First-principles data

half-Heusler TiCoSb, external pressure of 4 GPa by PET-OMAD-S (machine-learned potential) (remark: without LO-TO splitting) -> top zone-centre optical mode 262 cm⁻¹; vs expt.: TiCoSb (half-Heusler, F-43m) at ambient pressure: highest zone-centre phonon 264 cm⁻¹ (300 K, Raman spectroscopy)
InAl2N3 [#119] by PBEsol (remark: without LO-TO splitting) -> top zone-centre optical mode 714 cm⁻¹
SrGaSiH [#156] by PET-OMAD-S (machine-learned potential) (remark: without LO-TO splitting) -> top zone-centre optical mode 1081 cm⁻¹
TiTa2NbGe4 [I-4m2] by PET-OMAD-S (machine-learned potential) (remark: without LO-TO splitting) -> top zone-centre optical mode 271 cm⁻¹
HfSiC2 [R3m] by MACE-MPA-0 (machine-learned potential) (remark: without LO-TO splitting) -> top zone-centre optical mode 633 cm⁻¹
W2Al3 [I4/mmm] by LDA (remark: without LO-TO splitting) -> top zone-centre optical mode 365 cm⁻¹
TaVC [#156] by r2SCAN (remark: without LO-TO splitting) -> top zone-centre optical mode 652 cm⁻¹
B2 RhAl [Pm-3m] by optB88-vdW (remark: without LO-TO splitting) -> top zone-centre optical mode 260 cm⁻¹